Simulation summary

| Crystal | Space group | Theory | Remark | Result | measured |
|---|---|---|---|---|---|
| SrAgSb | #194 | DFT-PBE | - | mass density 6.04 g/cm3; cohesive energy per atom 3.04 eV per atom; density of states at the Fermi energy 0.01 per eV per atom | - |
| Na2LiPt3 | #194 | DFT-PBE | - | volume 17.8 A^3/atom | - |
| MgCr2O7 | P42/m | DFT-PBE | - | mass density 1.24 g/cm3; E_hull (compound itself excluded from the hull) 30 meV atom⁻¹; cohesive energy per atom 5.09 eV per atom | - |
| Ni3InGaSe2 | #166 | DFT (r2SCAN) | the magnetic order is undecided | maximum local magnetic moment 0.11 μ_B; Js 0.03 T; Fermi-level spin polarization magnitude 20 %; E(lowest non-FM order) − E(FM) 1 meV per magnetic atom | - |
| cesium tetrachloropalladate(II) | #64 | r2SCAN+rVV10 | - | magnetization M 0.00 μ_B/atom | - |
| BaPtSn3 | #107 | r2SCAN+rVV10 | - | mass density 8.55 g/cm3; cohesive energy per atom 4.51 eV per atom; density of states at the Fermi energy 0.336 per eV per atom | - |
| LaNiAl | #189 | DFT (r2SCAN) | - | formation energy per atom -0.49 eV per atom | - |
| BPH3F5 | P1 | r2SCAN+D4 | - | mass density 2.18 g/cm3 | - |
| K2AgBi | #63 | r2SCAN+rVV10 | - | volume 34.7 A^3/atom | K2AgBi (C2221): volume 35.01 Å³/atom (diffraction) |
| Bi2O3 | P213 | r2SCAN+rVV10 | - | calculated band gap 3.20 eV | Bi2O3 (α, monoclinic, P21/c): band gap 2.85 eV |
| HfWIr2Si2 | #31 | DFT (r2SCAN) | - | volume 14.8 A^3/atom | - |
| ordered K0.5Li0.5BeAs | #164 | DFT (r2SCAN) | - | volume 18.9 A^3/atom | - |
| NbI2Br2 | C2/m | hybrid DFT (HSE06) | - | calculated band gap 0.70 eV | - |
| TiNbSe2 | #164 | DFT (r2SCAN) | - | volume 17.4 A^3/atom | - |
| Li3AsSe4 | #121 | DD-r2SCANH with spin-orbit coupling | - | DD-r²SCANH Eg(min. direct) − Eg(fundamental) 0.04 eV | - |
| Fe2(O2)(P2O7) | P-1 | r2SCAN+U | - | magnetization M 0.00 μ_B/atom | - |
| B3O4F | #36 | DFT (r2SCAN) | - | mass density 3.00 g/cm3; E_hull (compound itself excluded from the hull) 54 meV atom⁻¹; cohesive energy per atom 6.42 eV per atom | - |
| Cs2Sn2S5 | #5 | r2SCAN+rVV10 | with a line 92% as strong at 305 cm⁻¹ | frequency of the most intense infrared-active mode 385 cm^-1 | - |
| ScGaAl2O6 | R3 | hybrid DFT (HSE06) | - | calculated direct band gap 6.57 eV | - |
| FeSbSe3 | #160 | r2SCAN+rVV10 | - | mass density 5.37 g/cm3; E_hull (compound itself excluded from the hull) 74 meV atom⁻¹; cohesive energy per atom 3.41 eV per atom | - |
| cesium hydride | #67 | DFT (r2SCAN) | - | mass density 2.67 g/cm3; E_hull (compound itself excluded from the hull) 50 meV atom⁻¹; cohesive energy per atom 1.72 eV per atom | CsH (Fm-3m): density 3.43 g/cm³, cohesive energy 82 kcal/mol, or 1.78 eV per atom |
| KTlPb2S3 | P21/m | a learned potential, which relaxed it where DFT didn't | - | volume after relaxation with a machine-learning potential only 28.21 A^3/atom; formation energy ΔEf predicted by a machine-learned interatomic potential (MLIP) for its own relaxed structure -0.612 eV per atom; MLIP hull distance at the MLIP-optimized geometry 28 meV atom⁻¹ | - |
| Cs2TlGaCl6 | #225 | hybrid DFT (HSE06) | - | calculated direct band gap 3.96 eV | - |
| CaLu2Ag2S5 | #8 | DFT (r2SCAN) | - | volume 21.4 A^3/atom | - |